crystal; symmetry; case; method; remark; calculated energy band gap [eV]; lab value
Li2BiNbO6; Fm-3m, no. 225; -; WC; -; 0.8; -
YHF2; P4/mmm, no. 123; -; HSEsol; -; 5.4; -
ordered Sn0.25Si0.75C; Amm2, no. 38; uniaxially strained by +0.8% along [100]; DFT-LDA; -; 0.9; -
ordered AlAs0.5Sb0.5; P-4m2, no. 115; -2% (001) biaxial strain; HSE; -; 1.4; -
MgZn2O3; P3m1, no. 156; +0.75% (10-10) biaxial strain; GGA-PBEsol; -; 1.1; MgZn2O3 (alloy, P63mc): band gap 3.99 eV (film, optical transmission)
zincblende CdS; -; -; GW (G₀W₀@PBEsol); -; 1.9; band gap 2.42 eV (sphalerite, 298 K)
layered LiCoO2; R-3m; +3% uniaxial strain along [0001]; revPBE; -; 1.0; -
MoSTe; R3m, no. 160; +3.6% biaxial (0001) strain at constant perpendicular cell length; GLLB-SC; -; 0.4; -
IrPtAgAl; P4mm, no. 99; -; SCAN; -; 0.0; -
BeCe2As2Te; P-6m2; at 4.5 GPa; GGA-PBEsol; -; 0.0; -
Cr2O3; R-3c, no. 167; 10 GPa; GGA-PBE; -; 1.6; Cr2O3 (R-3c) at ambient pressure: band gap 3.4 eV
ordered GaP0.25As0.75; Fmm2, no. 42; -; GGA-PBE; -; 0.5; GaP0.25As0.75 (alloy, F-43m): band gap 1.72 eV (film, photoluminescence)
Pb2SnTiO6; Pmm2, no. 25; [100], [010] shear strain component = +4.5%; GGA-PBE; -; 1.9; -
AlSb; P4/nmm, no. 129; -; DFT-LDA; -; 0.0; AlSb (zincblende, F-43m): band gap 1.58 eV (300 K)
BaPbSn2O6; P4/mmm, no. 123; +1.6% [110] uniaxial strain, lateral dimensions fixed; r²SCAN; -; 1.7; -
GeSi2; Imma, no. 74; 6 GPa; PBE0@PBE; -; 1.5; -
SnSi11; P-4m2; +3% biaxial strain in the (001) plane, other dimensions held; HSE; -; 0.8; -
R-Nb2O5; C2/m; -; HSE06@PBE; -; 4.0; Nb2O5 (orthorhombic, Pbam): band gap 3.5 eV
ordered RbTa0.5Nb0.5O3; Pmm2, no. 25; -; HSE06@PBE; -; 4.1; -
ordered Si0.5Ge0.375Sn0.125; Pm, no. 6; +0.75% (100) biaxial strain; HSEsol; doubtful: the step to a band edge, which was taken from another method's bands, may not hold here; 0.0; -
ordered Ge1.5Si1.5N4; R3, no. 146; +0.75% (0001) biaxial strain; GGA-PBEsol; -; 2.6; -
ordered Cd0.5Zn0.5Te; P-3m1, no. 164; -; LDA (VWN); doubtful: the gap is so narrow that the bands may be crossed or inverted; 0.0; -
Cs4Cu6Te5; P31m, no. 157; +1.6% (11-20) biaxial strain; GGA-PBE; -; 1.9; -
PdCuAuSn; Pmm2, no. 25; fixed PdCuNiSn cell; GGA-PBE; -; 0.0; -